Simulation summary

| Crystal | Space group | System | experiment | Theory | Volume [Å³/atom] |
|---|---|---|---|---|---|
| CuIrW₂ | No. 139 | - | - | vdW-DF-cx | 14.3 |
| Al₂INaS₃ | No. 8 | -1.5% (001) biaxial strain | - | r²SCAN | 26.0 |
| HgSSn | No. 156 | - | - | r²SCAN | 27.5 |
| Hf₃NbRu₂Zn₂ | No. 107 | - | - | HSE06 | 17.0 |
| AlIn₃NSb₃ | No. 38 | - | - | HSE06 | 27.9 |
| Se₃TaTeW | No. 156 | +1.5% (0001) biaxial strain | - | r2SCAN+rVV10 | 23.2 |
| SnInPSe | P3m1 | - | - | optB86b-vdW | 27.7 |
| Ca2AuZn3 | R-3m | - | - | HSE06 | 20.7 |
| CsO₃Ta | No. 221 | - | - | SevenNet-0 (machine-learned potential) | 14.2 |
| AlBP2 | P-4m2 | - | - | PET-OMAD-S (machine-learned potential) | 15.7 |
| InNb₂S₈Sc | No. 3 | - | - | r2SCAN+D3(BJ)-ATM | 21.3 |
| Al₂GaN₃ | No. 44 | -1% (001) biaxial strain | - | r²SCAN | 10.6 |
| BeCs₄P₂ | No. 166 | - | - | HSE06 | 40.9 |
| 4H-S₂Sn | - | - | - | LDA | 21.9 |
| B₂CrRe | No. 38 | - | - | PET-OMat-S (machine-learned potential) | 9.3 |
| Al₃As₆Ga₂In | No. 156 | +3% (0001) biaxial strain | - | r2SCAN+D3(BJ)-ATM | 24.6 |
| CdF₂I₂Rb₂ | No. 139 | - | - | SevenNet-0+D3(BJ) (machine-learned potential) | 28.6 |
| Sc2AsBi | P63/mmc | at 1.5 GPa | - | HSE06 | 23.2 |
| Ge₆HfTaTi | No. 3 | - | - | HSE06 | 16.3 |
| Al₂Co₃W | No. 123 | +0.75% (001) biaxial strain | - | r2SCAN+rVV10 | 11.8 |
| Ba₂CuZn | No. 160 | under 4.5 GPa pressure | - | r2SCAN+D3(BJ) | 26.7 |
| ordered Sr₀.₅Ca₀.₅Ge | No. 38 | - | - | r²SCAN | 26.8 |
| MoTa₂W₂ | No. 107 | uniaxial [100] strain of +2% | - | PBEsol | 16.4 |
| HfO₃Pb | No. 160 | -2.25% (0001) biaxial strain | unstrained HfO3Pb (Pbam): volume = 13.97 Å³/atom (diffraction) | r²SCAN | 13.9 |